Volume, by material and method

DyAl2Si2 (P-3m1). Calculations give 19.76 Å³/atom with r2SCAN+rVV10 and 19.88 Å³/atom with r2SCAN meta-GGA. Experiment gives 19.93 Å³/atom (diffraction).

Cu5Zn8 (I-43m). Calculations give 12.67 Å³/atom with GGA-PBEsol, 12.83 Å³/atom with r2SCAN meta-GGA and 13.48 Å³/atom with GGA-PBE. In the lab it is 13.46 Å³/atom (diffraction).

C4H4O2N2 (P-1). Calculations give 8.9 Å³/atom with r2SCAN+rVV10. In the lab it is 9.57 Å³/atom (300 K, diffraction).

C12H12Br2CdN2O2 (P-1). Calculations give 10.1 Å³/atom with r2SCAN+rVV10. Measurements give 10.56 Å³/atom (296 K, diffraction).

Ti2Pd3 (Cmcm). Calculations give 15.41 Å³/atom with r2SCAN meta-GGA, 15.35 Å³/atom with HSE06 hybrid DFT and 15.73 Å³/atom with GGA-PBE. Measurements give 15.33 Å³/atom (diffraction).

Na2S2O5 (P21/c). Calculations give 14.88 Å³/atom with r2SCAN meta-GGA. Experiment gives 14.71 Å³/atom (153 K, diffraction).

CsAuI4O12 (P-1). Calculations give 17.32 Å³/atom with r2SCAN meta-GGA and 17.2 Å³/atom with r2SCANh. Experiment gives 17.04 Å³/atom (293 K, diffraction).

CuC3N3H5SBr (P21/c). Calculations give 12.2 Å³/atom with r2SCAN+rVV10. Measurements give 12.52 Å³/atom (100 K, diffraction).

D03 Mn3Si. Calculations give 10.36 Å³/atom with DFT-LDA, 10.81 Å³/atom with HSE06 hybrid DFT and 14.8 Å³/atom with PBE0. In the lab it is 11.71 Å³/atom (diffraction) and 11.67 Å³/atom (diffraction).

YbRu3B2 (P6/mmm). Calculations give 13.05 Å³/atom with r2SCAN-L, 12.82 Å³/atom with GGA-PBEsol and 12.87 Å³/atom with r2SCAN meta-GGA. Experiment gives 12.89 Å³/atom (diffraction).

U2Ni21B6 (Fm-3m). Calculations give 10.12 Å³/atom with r2SCAN meta-GGA. In the lab it is 10.40 Å³/atom (diffraction).

Cs8ZrMo6O24 (C2/m). Calculations give 20.55 Å³/atom with r2SCAN meta-GGA. Measurements give 20.17 Å³/atom (diffraction).

beta-Mg2P2O7. Calculations give 11.05 Å³/atom with GGA-PBE, 10.61 Å³/atom with r2SCAN meta-GGA and 10.7 Å³/atom with HSE06 hybrid DFT. Experiment gives 10.69 Å³/atom (diffraction).

SrGa2O4 (P21/c). Calculations give 13.7 Å³/atom with DFT-LDA, 14.47 Å³/atom with HSE06 hybrid DFT and 14.46 Å³/atom with PBE0. Experiment gives 14.42 Å³/atom (diffraction).

K2ReF8 (Pnma). Calculations give 14.25 Å³/atom with r2SCAN meta-GGA and 13.73 Å³/atom with r2SCAN+rVV10. Experiment gives 14.98 Å³/atom (diffraction).

Na3BiO(OH)4·2H2O (P-1). Calculations give 9.49 Å³/atom with r2SCAN+rVV10. Measurements give 10.13 Å³/atom (diffraction).